Simulation summary

formula; symmetry; method; remark; result; experiment
tetragonal Al2GeSe; I-42d; G0W0 with the Wannier-Mott model (from r2SCAN); estimated for the indirect exciton, with the direct one at 2.26 eV, and with the binding by the Wannier-Mott model; calculated optical band gap (G0W0-BSE) 2.07 eV; -
columbite-type cadmium metatantalate; -; G0W0 with the Bethe-Salpeter equation (from r2SCAN); -; "calculated optical band gap (G0W0-BSE) 4.27 eV; lowest zero-momentum exciton energy E_X (G0W0/BSE) 4.27 eV; calculated E_b of the optical-gap exciton 0.36 eV"; -
Ca3Sn2O7; Cmc21; G0W0 with the Bethe-Salpeter equation (from r2SCAN); -; "calculated optical band gap (G0W0-BSE) 4.67 eV; lowest zero-momentum exciton energy E_X (G0W0/BSE) 4.73 eV; calculated E_b of the optical-gap exciton 0.40 eV"; -
MgTiF6; R-3; G0W0 with the Bethe-Salpeter equation (from r2SCAN); -; "calculated optical band gap (G0W0-BSE) 5.73 eV; lowest zero-momentum exciton energy E_X (G0W0/BSE) 5.75 eV; calculated E_b of the optical-gap exciton 3.67 eV"; -
magnetoplumbite-type strontium hexagallate; -; G0W0 with the Bethe-Salpeter equation (from r2SCAN); -; "calculated optical band gap (G0W0-BSE) 4.60 eV; lowest zero-momentum exciton energy E_X (G0W0/BSE) 4.60 eV; binding energy E_b of the lowest singlet exciton (G₀W₀ bands) 0.225 eV"; -
monoclinic Sr6Y2Al4O15 (strontium yttrium aluminum oxide); C2; G0W0 with the Bethe-Salpeter equation (from r2SCAN); estimated for the indirect exciton, with the direct one at 6.17 eV; calculated optical band gap (G0W0-BSE) 6.00 eV; -
mullite-type Bi2Ga4O9; -; G0W0 with the Bethe-Salpeter equation (from r2SCAN); -; "calculated optical band gap (G0W0-BSE) 4.52 eV; lowest zero-momentum exciton energy E_X (G0W0/BSE) 4.55 eV; calculated E_b of the optical-gap exciton 0.42 eV"; band gap = 2.75 eV (powder)
rhombohedral NaNbN2 (sodium niobium nitride); R-3m; G0W0 with the Wannier-Mott model (from r2SCAN); estimated for the indirect exciton, with the direct one at 2.02 eV, and with the binding by the Wannier-Mott model; calculated optical band gap (G0W0-BSE) 1.76 eV; -
SrTeO4; Pbcn; G0W0 with the Bethe-Salpeter equation (from r2SCAN); -; "calculated optical band gap (G0W0-BSE) 4.52 eV; lowest zero-momentum exciton energy E_X (G0W0/BSE) 4.53 eV; calculated E_b of the optical-gap exciton 0.93 eV"; -
monoclinic NKN (KNaNb2O6); Pm; G0W0 with the Bethe-Salpeter equation (from r2SCAN); estimated for the indirect exciton, with the direct one at 3.68 eV; calculated optical band gap (G0W0-BSE) 3.28 eV; -
monoclinic Mg2Ge3O8; C2/m; G0W0 with the Bethe-Salpeter equation (from r2SCAN); estimated for the indirect exciton, with the direct one at 6.23 eV; calculated optical band gap (G0W0-BSE) 5.95 eV; -
CdAlSbS; R3m; G0W0 with the Wannier-Mott model (from r2SCAN); with the binding by the Wannier-Mott model; "calculated optical band gap (G0W0-BSE) 1.29 eV; lowest zero-momentum exciton energy E_X (G0W0/BSE) 1.29 eV"; -
orthorhombic Cd2ZnS3 (cadmium zinc sulfide); Cmc21; G0W0 with the Wannier-Mott model (from r2SCAN); with the binding by the Wannier-Mott model; "calculated optical band gap (G0W0-BSE) 2.66 eV; lowest zero-momentum exciton energy E_X (G0W0/BSE) 2.66 eV"; -
zircon (ZrSiO4); -; G0W0 with the Bethe-Salpeter equation (from r2SCAN); estimated for the indirect exciton, with the direct one at 6.56 eV; calculated optical band gap (G0W0-BSE) 6.28 eV; band gap = 6.5 eV (body-centred tetragonal, approximate)
Sc3BO6; Cmc21; G0W0 with the Bethe-Salpeter equation (from r2SCAN); -; "calculated optical band gap (G0W0-BSE) 5.71 eV; lowest zero-momentum exciton energy E_X (G0W0/BSE) 5.73 eV; calculated E_b of the optical-gap exciton 0.71 eV"; -
orthorhombic YGaN2 (yttrium gallium nitride); Pmc21; G0W0 with the Wannier-Mott model (from r2SCAN); estimated for the indirect exciton, with the direct one at 2.39 eV, and with the binding by the Wannier-Mott model; calculated optical band gap (G0W0-BSE) 2.24 eV; -
Li2SiO3; Cmc21; G0W0 with the Bethe-Salpeter equation (from r2SCAN); estimated for the indirect exciton, with the direct one at 8.12 eV; calculated optical band gap (G0W0-BSE) 7.76 eV; -
orthorhombic BaB4S7; Pmn21; G0W0 with the Bethe-Salpeter equation (from r2SCAN); -; "calculated optical band gap (G0W0-BSE) 4.00 eV; lowest zero-momentum exciton energy E_X (G0W0/BSE) 4.00 eV; calculated E_b of the optical-gap exciton 0.20 eV"; -
orthorhombic In2AlN3 (indium aluminum nitride); Cmc21; G0W0 with the Wannier-Mott model (from r2SCAN); with the binding by the Wannier-Mott model; "calculated optical band gap (G0W0-BSE) 2.16 eV; lowest zero-momentum exciton energy E_X (G0W0/BSE) 2.16 eV"; -
GaAlSb2; P-4m2; G0W0 with the Wannier-Mott model (from r2SCAN); estimated for the indirect exciton, with the direct one at 1.37 eV, and with the binding by the Wannier-Mott model; calculated optical band gap (G0W0-BSE) 1.23 eV; -
BaZrTe3; Pnma; G0W0 with the Wannier-Mott model (from r2SCAN); with the binding by the Wannier-Mott model; "calculated optical band gap (G0W0-BSE) 0.15 eV; lowest zero-momentum exciton energy E_X (G0W0/BSE) 0.15 eV"; -
monoclinic calcium tellurite (CaTeO3); P21; G0W0 with the Bethe-Salpeter equation (from r2SCAN); -; "calculated optical band gap (G0W0-BSE) 4.53 eV; lowest zero-momentum exciton energy E_X (G0W0/BSE) 4.53 eV; calculated E_b of the optical-gap exciton 0.68 eV"; -
monoclinic NaTlS3 (sodium thallium sulfide); Cm; G0W0 with the Wannier-Mott model (from r2SCAN); estimated for the indirect exciton, with the direct one at 2.41 eV, and with the binding by the Wannier-Mott model; calculated optical band gap (G0W0-BSE) 2.21 eV; -
cubic lithium zinc phosphide (LiZnP); F-43m; G0W0 with the Wannier-Mott model (from r2SCAN); estimated for the indirect exciton, with the direct one at 2.71 eV, and with the binding by the Wannier-Mott model; calculated optical band gap (G0W0-BSE) 2.04 eV; band gap = 2.04 eV (optical measurement at room temperature)